When NiAuSn2Bi4 (P3m1) is calculated with r2SCAN+rVV10, the volume is 27.1 Å³/atom.
When SrZr2NbN5 (P6_3/mmc) is calculated with DFT-r2SCAN, the volume is 13.5 Å³/atom.
When Y3CuAs2O2 (Cmmm) is calculated with r2SCAN+rVV10, the volume is 17.9 Å³/atom.
We ran DFT-r2SCAN on K4FeTe3 (P2_1/m) and found that its volume is 40.9 Å³/atom.
When SrAlO2F (P3) is calculated with DFT-r2SCAN, the volume is 13.9 Å³/atom.
When CsLiMgH4 (P6_3mc) is calculated with DFT-r2SCAN, the volume is 15.0 Å³/atom.
When Bi2NiTcO6 (R3) is calculated with r2SCAN+rVV10, the volume is 12.4 Å³/atom.
We ran r2SCANh on chalcopyrite MgSiP2 and found that its volume is 20.8 Å³/atom. Experiment gives it a volume of 20.65 Å³/atom (diffraction).
When TcRu3 (P6_3/mmc) is calculated with DFT-r2SCAN, the volume is 13.6 Å³/atom.
We ran r2SCAN+rVV10 on V4Pd (I4/m) and found that its volume is 13.4 Å³/atom.
We ran DFT-r2SCAN on Sc4Pt4BiSb3 (P-43m) and found that its volume is 21.7 Å³/atom.
We ran DFT-r2SCAN on SiO2 (I-43m) and found that its volume is 18.8 Å³/atom. Experimentally, SiO2 (P3121) has a volume of 12.56 Å³/atom (diffraction).
When Ca3MnN3 (P63/m) is calculated with DFT-r2SCAN, the volume is 15.9 Å³/atom.
We ran DFT-r2SCAN on KGd4H3Br8 (Pmm2) and found that its volume is 28.6 Å³/atom.
When Zn2Sc2O5 (Pc) is calculated with DFT-r2SCAN, the volume is 11.7 Å³/atom.
When K3SbSe4 (R3c) is calculated with r2SCAN+rVV10, the volume is 31.4 Å³/atom. In the lab, K3SbSe4 (R3c) shows a volume of 31.74 Å³/atom (diffraction).
When Zn3AlAs3 (P4/nmm) is calculated with r2SCAN+rVV10, the volume is 20.6 Å³/atom.
When Al2W3O12 (Pbcn) is calculated with r2SCAN+U, the volume is 15.4 Å³/atom.
When YInTiO5 (Pnma) is calculated with DFT-r2SCAN, the volume is 12.4 Å³/atom.
When Fe6In7AlO21 (P6_3/m) is calculated with r2SCAN+U, the volume is 11.7 Å³/atom.
We ran DFT-r2SCAN on Mn6Cu3Ga (P4/nmm) and found that its volume is 13.5 Å³/atom.
When BaZnTi2N4 (P2_13) is calculated with r2SCAN+rVV10, the volume is 14.5 Å³/atom.
When AlWO5 (P-1) is calculated with r2SCAN+rVV10, the volume is 10.5 Å³/atom.
When InPaO4 (Pbcn) is calculated with DFT-r2SCAN, the volume is 14.1 Å³/atom.
When In2Ge2S3 (Cm) is calculated with r2SCAN+rVV10, the volume is 25.1 Å³/atom.
We ran r2SCAN+rVV10 on NbNi3Se5 (C2/m) and found that its volume is 17.5 Å³/atom.
When WSi2O7 (Pa-3) is calculated with r2SCAN+rVV10, the volume is 14.1 Å³/atom.
We ran r2SCAN+U+rVV10 on LiFe3O2Cl6 (P-3m1) and found that its volume is 18.6 Å³/atom.
When Na5Nd3Bi2O10 (P-1) is calculated with r2SCAN+rVV10, the volume is 15.1 Å³/atom.
We ran r2SCAN+rVV10 on BeSi2Sb2 (R-3m) and found that its volume is 21.8 Å³/atom.
We ran DFT-r2SCAN on TaVWCrAgAl (P4mm) and found that its volume is 15.9 Å³/atom.
When YPdGe (Pnma) is calculated with DFT-r2SCAN, the volume is 19.5 Å³/atom.